{"compound": "SnSi5C2", "space_group": "Cm", "system": "+3% biaxial strain in the (001) plane, other dimensions held", "method": "GGA-PBE", "DOS within ~0.2 eV of E_F [states/eV per atom]": 0.078, "total energy per atom referenced to zero strain [meV atom⁻¹]": 22.75, "average in-plane normal stress (+ tensile, − compressive) [GPa]": 6.965}
{"compound": "CaRu2P2", "space_group": "I4/mmm, tetragonal", "method": "r²SCAN", "DOS within ~0.2 eV of E_F [states/eV per atom]": 0.257}
{"compound": "WSi4C5", "space_group": "R3m", "method": "r2SCAN+rVV10", "DOS within ~0.2 eV of E_F [states/eV per atom]": 0.168}
{"compound": "cubic VC", "method": "AM05", "DOS within ~0.2 eV of E_F [states/eV per atom]": 0.557, "mean Fermi velocity ⟨v_F⟩ [10⁵ m/s]": 4.740}
{"compound": "Cu3SbSe4", "space_group": "I-42m, tetragonal", "system": "ε_biax = +1% in the (001) plane", "method": "GGA-PBE", "DOS within ~0.2 eV of E_F [states/eV per atom]": 0.445, "total energy per atom referenced to zero strain [meV atom⁻¹]": 0.801, "average in-plane normal stress (+ tensile, − compressive) [GPa]": 0.512}
{"compound": "In3AsSb2", "space_group": "I4/mmm", "method": "DFT-LDA", "remark": "doubtful: the k-mesh, or the interpolation on it, may be too coarse", "DOS within ~0.2 eV of E_F [states/eV per atom]": 0.600}
{"compound": "TaMoS3Se", "space_group": "P3m1, trigonal", "method": "LDA (VWN)", "DOS within ~0.2 eV of E_F [states/eV per atom]": 0.417}
{"compound": "InPtAgGa", "space_group": "F-43m, cubic", "system": "lattice parameters set to MgPtAgGa values", "method": "GGA-PBE", "DOS within ~0.2 eV of E_F [states/eV per atom]": 0.291, "mean Fermi velocity ⟨v_F⟩ [10⁵ m/s]": 7.647}
{"compound": "Al2TeS", "space_group": "Fmmm, orthorhombic", "system": "external pressure of 3 GPa", "method": "DFT-LDA", "DOS within ~0.2 eV of E_F [states/eV per atom]": 0.115}
{"compound": "Cr3Si", "space_group": "Pm-3n, cubic", "method": "GGA-PBEsol", "DOS within ~0.2 eV of E_F [states/eV per atom]": 0.685}
{"compound": "Ni", "method": "GGA-PBEsol", "DOS within ~0.2 eV of E_F [states/eV per atom]": 1.697, "mean Fermi velocity ⟨v_F⟩ [10⁵ m/s]": 2.817, "spin polarization near E_F [%]": -79.04, "maximum local spin moment [Bohr magnetons]": 0.695, "measured": "ordered moment = 0.62 μB (for Ni, neutron scattering)"}
{"compound": "ZrNbSi2", "space_group": "Pmmm, orthorhombic", "method": "r²SCAN", "DOS within ~0.2 eV of E_F [states/eV per atom]": 0.532, "mean Fermi velocity ⟨v_F⟩ [10⁵ m/s]": 5.526}
{"compound": "NiAs-type CrSb", "system": "biaxially strained by +3.6% in the (10-10) plane, cell otherwise fixed", "method": "WC", "DOS within ~0.2 eV of E_F [states/eV per atom]": 0.528, "mean Fermi velocity ⟨v_F⟩ [10⁵ m/s]": 4.626, "spin polarization near E_F [%]": 46.28, "maximum local spin moment [Bohr magnetons]": 3.189, "measured": "unstrained CrSb (P63/mmc): ordered moment = 2.7 μB (for Cr, 298 K, neutron diffraction)"}
{"compound": "ZrV2N3", "space_group": "P-3m1, trigonal", "method": "GGA-PBEsol", "DOS within ~0.2 eV of E_F [states/eV per atom]": 0.681}
{"compound": "CoPtCu", "space_group": "P3m1, trigonal", "method": "WC", "DOS within ~0.2 eV of E_F [states/eV per atom]": 0.917, "mean Fermi velocity ⟨v_F⟩ [10⁵ m/s]": 3.731, "spin polarization near E_F [%]": -62.02, "maximum local spin moment [Bohr magnetons]": 1.758}
{"compound": "LaPd2Si2", "space_group": "I4/mmm, tetragonal", "method": "WC", "DOS within ~0.2 eV of E_F [states/eV per atom]": 0.524}
{"compound": "HfC", "space_group": "P63/mmc", "system": "at 10 GPa", "method": "GGA-PBEsol", "DOS within ~0.2 eV of E_F [states/eV per atom]": 0.225}
{"compound": "NaFeAs", "space_group": "P4/nmm, tetragonal", "system": "+2% [001] uniaxial strain", "method": "r²SCAN", "remark": "doubtful", "DOS within ~0.2 eV of E_F [states/eV per atom]": 0.469, "total energy per atom referenced to zero strain [meV atom⁻¹]": 0.925, "σ (uniaxial, tension positive) [GPa]": 0.876}
{"compound": "BiVAs2Cl2", "space_group": "Pm, monoclinic", "method": "r2SCAN+rVV10", "DOS within ~0.2 eV of E_F [states/eV per atom]": 0.216, "spin polarization near E_F [%]": -39.86, "maximum local spin moment [Bohr magnetons]": 2.011}
{"compound": "ZrSnSe4", "space_group": "C2/m, monoclinic", "system": "+2% [001] uniaxial strain", "method": "r2SCAN+D3(BJ)", "DOS within ~0.2 eV of E_F [states/eV per atom]": 0.172, "total energy per atom referenced to zero strain [meV atom⁻¹]": 2.499, "σ (uniaxial, tension positive) [GPa]": 1.567}
{"compound": "PbSi2CGe2", "space_group": "Imm2, orthorhombic", "method": "GGA-PBEsol", "DOS within ~0.2 eV of E_F [states/eV per atom]": 0.384}
{"compound": "Ta5NbN3", "space_group": "Cm, monoclinic", "system": "ε_biax = -1% in the (001) plane", "method": "GGA-PBE", "DOS within ~0.2 eV of E_F [states/eV per atom]": 0.364, "total energy per atom referenced to zero strain [meV atom⁻¹]": 3.777, "average in-plane normal stress (+ tensile, − compressive) [GPa]": -4.689}
{"compound": "Sr2RuNbO6", "space_group": "P4/mmm, tetragonal", "system": "-1% [001] uniaxial strain", "method": "GGA-PBEsol", "DOS within ~0.2 eV of E_F [states/eV per atom]": 0.270, "spin polarization near E_F [%]": 7.44, "maximum local spin moment [Bohr magnetons]": 0.414, "total energy per atom referenced to zero strain [meV atom⁻¹]": 0.991, "σ (uniaxial, tension positive) [GPa]": -2.914}
{"compound": "Ni4SiGe3", "space_group": "Pm, monoclinic", "system": "biaxially strained by -2.4% in the (100) plane, cell otherwise fixed", "method": "GGA-PBEsol", "DOS within ~0.2 eV of E_F [states/eV per atom]": 0.250, "total energy per atom referenced to zero strain [meV atom⁻¹]": 18.36, "average in-plane normal stress (+ tensile, − compressive) [GPa]": -9.637}
{"compound": "MnFeCo2", "space_group": "Cmm2", "method": "GGA-PBE", "DOS within ~0.2 eV of E_F [states/eV per atom]": 1.313, "spin polarization near E_F [%]": -14.12, "maximum local spin moment [Bohr magnetons]": 2.565}
{"compound": "ZnZrH6", "space_group": "R-3m, rhombohedral", "system": "external pressure of 20 GPa", "method": "revPBE", "remark": "doubtful", "DOS within ~0.2 eV of E_F [states/eV per atom]": 0.041}
{"compound": "HfN", "space_group": "P63/mmc, hexagonal", "method": "GGA-PBEsol", "remark": "doubtful: the k-mesh, or the interpolation on it, may be too coarse", "DOS within ~0.2 eV of E_F [states/eV per atom]": 0.258, "mean Fermi velocity ⟨v_F⟩ [10⁵ m/s]": 5.294}
{"compound": "MgCd2Te3", "space_group": "Immm, orthorhombic", "method": "LAK", "remark": "doubtful", "DOS within ~0.2 eV of E_F [states/eV per atom]": 0.157}
{"compound": "Mo2CrN3", "space_group": "P-3m1, trigonal", "system": "external pressure of 1.5 GPa", "method": "GGA-PBEsol", "DOS within ~0.2 eV of E_F [states/eV per atom]": 0.658, "spin polarization near E_F [%]": 35.67, "maximum local spin moment [Bohr magnetons]": 2.481}
{"compound": "ilmenite-type AgBiO3", "system": "+3.6% [0001] uniaxial strain", "method": "r²SCAN", "DOS within ~0.2 eV of E_F [states/eV per atom]": 0.561, "total energy per atom referenced to zero strain [meV atom⁻¹]": 2.934, "σ (uniaxial, tension positive) [GPa]": 1.894}
{"compound": "Ba2RuVO6", "space_group": "P4/mmm, tetragonal", "system": "+2% [110] uniaxial strain", "method": "GGA-PBE", "DOS within ~0.2 eV of E_F [states/eV per atom]": 0.336, "maximum local spin moment [Bohr magnetons]": 0.985, "total energy per atom referenced to zero strain [meV atom⁻¹]": 3.727, "σ (uniaxial, tension positive) [GPa]": 4.705}
{"compound": "Mn2STe", "space_group": "R-3m, rhombohedral", "method": "GGA-PBE", "remark": "not the ground state", "DOS within ~0.2 eV of E_F [states/eV per atom]": 0.611, "mean Fermi velocity ⟨v_F⟩ [10⁵ m/s]": 4.044, "spin polarization near E_F [%]": -20.95, "maximum local spin moment [Bohr magnetons]": 3.938}